Compound, Symmetry, Case, Theory, Remark, Result, experiment
Ga6AlAs3Sb4, R3m, -, PET-OMat-S (machine-learned potential), -, Hill-averaged shear modulus GH 30.23 GPa; Young's modulus (Voigt–Reuss–Hill average) 75.38 GPa; C11 93.93 GPa; C12 29.56 GPa; C13 23.83 GPa; C33 104.0 GPa, -
4H-SiC, P63mc, +2.4% uniaxial strain along [1-100], Vashishta (force field), -, cell volume per atom 10.4 Å3/atom, unstrained SiC (R3m): volume = 10.33 Å³/atom (diffraction)
Ti, Fm-3m, +1.6% uniaxial strain along [110], r²SCAN, -, "near-Fermi-level density of states (DOS, window half-width ≈ 0.2 eV) 1.527 states/eV per atom; ⟨vF⟩ 3.629 10⁵ m/s", -
K2AgF4, Cmmm, -, GGA-PBEsol, doubtful: it relaxed to a cell whose proportions differ from the given one's by over 8%, "near-Fermi-level density of states (DOS, window half-width ≈ 0.2 eV) 0.894 states/eV per atom", -
ordered Sn0.5Ge0.5, F222, -, GGA-PBEsol, -, "near-Fermi-level density of states (DOS, window half-width ≈ 0.2 eV) 0.456 states/eV per atom", -
Ga2AlAs3, Imm2, -, vdW-DF-C09, -, calculated band gap 0.93 eV, -
ZnB4Sn, Pmmm, 4 GPa, r²SCAN, -, cell volume per atom 10.3 Å3/atom, -
Ag6AlSb, Pmm2, -, PET-OMAD-S (machine-learned potential), -, bulk modulus B0 97 GPa, -
B2 NiMn, Pm-3m, -1% biaxial strain in the (001) plane, GGA-PBE, -, "near-Fermi-level density of states (DOS, window half-width ≈ 0.2 eV) 0.727 states/eV per atom; ⟨vF⟩ 3.664 10⁵ m/s; spin polarisation of the electronic states near the Fermi level -57.58 %; highest spin magnetic moment among all atomic sites 3.540 μB; average in-plane normal stress (+ tensile, − compressive) -0.360 GPa", -
ordered Mg2Ge0.5Si0.5O4, P3m1, "+2.25% (10-10) biaxial strain, out-of-plane dimension fixed", GGA-PBEsol, -, conduction-band effective mass 0.39 mₑ, -
ordered NbAs0.25P0.75, Pmm2, -, SevenNet-l3i5 (machine-learned potential), -, Hill-averaged shear modulus GH 93.08 GPa; Young's modulus (Voigt–Reuss–Hill average) 238.2 GPa, -
rock-salt YS, Fm-3m, -, GGA-PBEsol, -, cell volume per atom 20.3 Å3/atom, volume = 20.65 Å³/atom (diffraction)
BiNbTe4, P-6m2, -, PBE+D3(BJ), -, density 8.038 g/cm^3; avg. NN distance rNN 2.973 Å; length of lattice vector a 3.668 Å; lattice parameter c 14.40 Å; mean Nb-site bond distance (CN = 6) 2.797 Å, -
ordered Mg0.75Zn0.25O, P4/mmm, -, PBEsol0, -, calculated minimum direct band gap 5.994 eV, -
Co3Ni2Si10, Immm, -2% biaxial strain parallel to (100), GGA-PBE, -, length of lattice vector a 3.852 Å; b-axis length 5.273 Å; lattice parameter c 18.66 Å; density 5.040 g/cm^3; avg. NN distance rNN 2.275 Å; minimum first-shell distance around Si 2.255 Å, -
ordered Ge0.125Si0.875, Pm, "+2.4% strain along [001], no Poisson relaxation", r²SCAN, -, "strain energy Es 6.886 meV/atom; σ (uniaxial, tension positive) 4.477 GPa", -
ordered In0.4Ga0.4Al0.2N, Imm2, +2% biaxial strain parallel to (001), MACE-MPA-0 (machine-learned potential), -, "strain energy Es 5.569 meV/atom; average in-plane normal stress (+ tensile, − compressive) 3.326 GPa", -
YScO3, R-3c, 1.5 GPa, GGA-PBEsol, -, cell volume per atom 12.1 Å3/atom, -
wurtzite MgTe, P6_3mc, "-3.6% (0001) biaxial strain, out-of-plane dimension fixed", HSEsol, -, calculated minimum direct band gap 3.404 eV, "unstrained MgTe (β, wurtzite, P63mc): band gap = 3.49 eV (direct)"
MoReS4, -, "sheet, -1.6% biaxial strain in its plane", CHGNet 0.3.0 (machine-learned potential), -, wavenumber of the lowest-lying optical phonon at the Brillouin zone centre (negative if imaginary) 122.3 cm^-1, -
ordered In0.75Al0.25N, Cm, -, PET-OMat-S (machine-learned potential), -, wavenumber of the lowest-lying optical phonon at the Brillouin zone centre (negative if imaginary) 90.44 cm^-1, -
Cu2Co3Ni3, P-4m2, -, r²SCAN, -, "near-Fermi-level density of states (DOS, window half-width ≈ 0.2 eV) 0.929 states/eV per atom; spin polarisation of the electronic states near the Fermi level -69.58 %; highest spin magnetic moment among all atomic sites 1.970 μB", -
InGa2As3, Imm2, 2 GPa, GGA-PBEsol, -, length of lattice vector a 4.057 Å; b-axis length 12.18 Å; lattice parameter c 5.751 Å; density 5.601 g/cm^3; avg. NN distance rNN 2.453 Å; minimum first-shell distance around Ga 2.425 Å, -
LaBiAl2O6, Fm-3m, -, GGA-PBEsol, -, calculated minimum direct band gap 2.159 eV, -
ordered Sn0.5Si0.5O2, P-3m1, -, GGA-PBEsol, -, calculated band gap 1.86 eV, -
TiSe2, P4_2/nmc, 2 GPa, GFN1-xTB (tight binding), doubtful, cell volume per atom 19.1 Å3/atom, TiSe2 (P-3m1) at ambient pressure: volume = 21.80 Å³/atom (diffraction)
In6N2As3Sb, P3m1, "ε_[11-20] = -2%, uniaxial", DFT-LDA, -, cell volume per atom 23.7 Å3/atom, -
CoPt2NiSi4, Pm, at 3 GPa, rev-vdW-DF2, -, calculated band gap 0.00 eV, -
Ga3PAs2, I-4m2, -, r²SCAN+rVV10, -, bulk modulus B0 79 GPa, -
ordered In0.5Ga0.25Al0.25Sb, P3m1, -1.2% biaxial strain parallel to (11-20), GGA-PBE, -, length of lattice vector a 4.500 Å; lattice parameter c 14.78 Å; density 5.159 g/cm^3; avg. NN distance rNN 2.738 Å; minimum first-shell distance around Al 2.686 Å; maximum distance from Al to its first-shell neighbors 2.742 Å, -
trigonal Mg3Bi2, -, -, PW91, -, calculated band gap 0.00 eV, "Mg3Bi2 (amorphous): optical gap = 0.26 eV (film, 85 K, as deposited, unannealed, optical absorption)"
AlBN2, P-6m2, 2 GPa, GW (G0W0@LDA), -, calculated band gap 3.63 eV, -